First-principles data

paraelectric lead bismuth niobate
functional: LDA
hole mass (harmonic mean over directions): 0.864 m_e

spinel silicon nitride
functional: WC
volume: 8 Å³ per atom
experiment: Si3N4 (P63/m): volume = 10.40 Å³/atom (295 K, diffraction)

MoTaSe4, sheet
functional: r²SCAN
work function: 5.6 eV

ScAl3C3 (space group No. 194), ε_biax = +0.75% in the (0001) plane
functional: r²SCAN
strain normal to the (0001) plane: -0.307 %

ordered Ba0.5Sr0.5Hf0.5Ti0.5O3 (space group No. 216), under biaxial strain of -2.25% in the (001) plane, other dimensions fixed
functional: PBEsol
lowest optical phonon at the zone centre (negative if imaginary): -126.2 cm⁻¹
mean electronic relative permittivity: 5.361
long-wavelength refractive index (mean over directions): 2.315
birefringence (extraordinary less ordinary index): -0.016

zinc-blende indium antimonide (space group No. 216)
functional: PBEsol
volume: 34 Å³ per atom
experiment: volume = 34.12 Å³/atom (diffraction)

rutile molybdenum dioxide, rutile-type starting structure
functional: PET-OMat-S (machine-learned potential)
volume: 12 Å³ per atom
experiment: volume = 11.02 Å³/atom (diffraction)

wurtzite magnesium telluride, ε_biax = +2% in the (11-20) plane
functional: GW (G₀W₀@PBE)
calculated band gap: 3.5 eV
experiment: unstrained MgTe (β, wurtzite, P63mc): band gap = 3.49 eV (direct)

rutile tin dioxide
functional: PBE+D3(BJ)
volume: 12 Å³ per atom
experiment: volume = 11.91 Å³/atom (diffraction)

zinc-blende mercury telluride, uniaxial strain ε = +1.6% along [110]
functional: PBE
remark: without LO-TO splitting
highest zone-center phonon: 97 cm⁻¹
experiment: HgTe (zinc blende, F-43m): highest zone-centre phonon = 116 cm⁻¹ (film, 1.5 K, resonant Raman scattering)

LaYAl2O6 (space group R32), +2.4% biaxial strain in the (0001) plane
functional: GW (G₀W₀@PBE)
calculated band gap: 6.7 eV

NaLaRu2O6 (space group No. 121)
functional: PBE
lattice constant a: 5.477 Å
lattice constant c: 7.969 Å
density: 6.391 g/cm³
mean distance to the nearest neighbour: 2.089 Å

RuCoNiSi6 (space group P3m1), +0.75% biaxial strain in the (0001) plane
functional: optB88-vdW
density of states within about 0.2 eV of the Fermi level: 0.383 states/eV per atom

Nb2SiS (space group No. 44)
functional: SevenNet-0 (machine-learned potential)
lowest optical phonon at the zone centre (negative if imaginary): 107.0 cm⁻¹

AsSbSTe2, 2D sheet
functional: HSE06+D3(BJ)
remark: doubtful: the k-points may have missed a band edge, or a crossing of bands
calculated band gap: 1.4 eV

Ag2CoGaF7 weberite
functional: r²SCAN
magnetic moment: 0.0 μB per atom